First-principles data

When Ca3WO6 (space group P21/c) is calculated with hybrid DFT (HSE06), the theoretical band gap is 4.71 eV. In the lab, it shows a band gap of 3.6 eV (powder, diffuse reflectance). We ran hybrid DFT (HSE06) on Sr14Nb6O29 (space group P1) and found that its theoretical band gap is 5.07 eV.